First-principles data

- wurtzite aluminum antimonide: WC calculated energy gap 0.99 eV [experiment: AlSb (phase not stated): band gap = 1.6 eV (indirect, approximate absorption edge, optical absorption)]
- rhombohedral Sb2Se3 (space group R-3m), sheet, 3 layers: HSE06 hybrid DFT calculated smallest valence-to-conduction band gap at the same k-point 0.516 eV [experiment: bulk Sb2Se3 (orthorhombic, Pnma): smallest direct gap = 1.17 eV (298 K)]
- CdHgSTe (space group R3m), (11-20) surface, 6.6 Å film: DFT-LDA VBM depth below vacuum 5.57 eV
- magnesium metavanadate (space group C2/m), nitrogen at the oxygen position (3-fold site), with 16.7% nitrogen: WC calculated largest energy gap near the Fermi level 1.006 eV, calculated electronic gap between occupied and empty levels 0.820 eV
- WMoSe4 (space group Pmma), 2D slab, 2 layers thick: r2SCAN+rVV10 (remark: doubtful) average electron effective mass 0.68 mₑ
- TiOsP (space group P-62m), niobium at the titanium position, with 11.1% niobium: DFT (PBEsol) N(E) within ~0.4 eV of E_F 0.600 states/eV per atom
- Au (space group Fm-3m): PBE+SOC N(E) within ~0.2 eV of E_F 0.295 states/eV per atom, mean magnitude of the group velocity on the Fermi surface 13.02 10⁵ m/s
- α-quartz germanium dioxide (space group P3_221): MACE-MPA-0+D3(BJ) (machine-learned potential) formation energy -1.83 eV per atom [experiment: formation enthalpy = -550 kJ/mol (298 K, thermochemical tables)]
- GaAlSb2 (space group P3m1), (11-20) face, 4.3 Å thick: HSE06@PBE VBM depth below vacuum 5.52 eV
- zinc metagermanate (space group C2/c): DFT (PBEsol) mean nearest-neighbour (NN) distance of zinc for a coordination number of 6 2.118 angstrom
- NaNbO2 (space group P6_3/mmc), (11-20) face, 4.5 Å thick: DFT (PBE) surface energy γ 1.68 J m⁻²
- LiNO2 (space group Imm2): SevenNet-l3i5 (machine-learned potential) formation energy -0.90 eV per atom [experiment: LiNO2 (phase not stated): formation enthalpy = -372.4 kJ/mol (298 K)]
- PtNiGe2 (space group P2_1/m): DFT (PBEsol) formation energy -0.45 eV per atom
- W2MoSi6, (100)-oriented slab, t_film ≈ 12 Å, surface ∥ parent {112}_tet: DFT (PBEsol) a-axis lattice constant 4.522 angstrom, unit cell dimension b 4.530 angstrom, average nearest-neighbour interatomic distance 2.499 angstrom, thickness between the outermost atoms 11.25 angstrom
- alumina, (100)-oriented slab, roughly 12 Å in thickness, outermost Al sites occupied by Sc: DFT (PBEsol) electron affinity (EA) 2.11 eV
- orthorhombic indium monosulfide, (010) face, 16.0 Å thick: DFT (PBEsol) electron work function 4.36 eV
- MgCd3O4 (space group Amm2), silver at the magnesium position, 1 in every 4 substituted: HSE06@PBE calculated largest energy gap near the Fermi level 1.207 eV, calculated electronic gap between occupied and empty levels 1.207 eV, net magnetic moment of the simulation cell (spin only) 0.994 Bohr magnetons, max. atomic spin moment m_s 0.297 Bohr magnetons
- Si3Ge (space group P3m1): Tersoff (force field) mean atomic volume 20.6 A^3/atom
- gallium phosphide, (10-10)-oriented slab, around 10 Å in thickness: PBE0@PBE VBM depth below vacuum 6.00 eV
- V2Cl3Br3, sulfur at the chlorine position in a sheet, with 8.33% sulfur: DFT (PBE) net magnetic moment of the simulation cell (spin only) 15 Bohr magnetons, max. atomic spin moment m_s 1.763 Bohr magnetons
- Ga12Te9Se2S (space group P31m): PBE+D3(BJ) ΔE_mix vs. P3m1 Ga4Te3Se and P3m1 Ga4Te3S -1.013 meV per atom
- TiNbW2S4Se4 (space group P-6m2): PBE+D3(BJ) a-axis lattice constant 3.290 angstrom, lattice parameter c 24.48 angstrom
- FeCoNi2 (space group Pmmm), (110) face, 4.0 Å thick: DFT (PBEsol) electron work function 5.10 eV
- silicon carbide (space group Imm2): DFT (PBE) a-axis lattice constant 3.110 angstrom, unit cell dimension b 15.34 angstrom, lattice parameter c 4.618 angstrom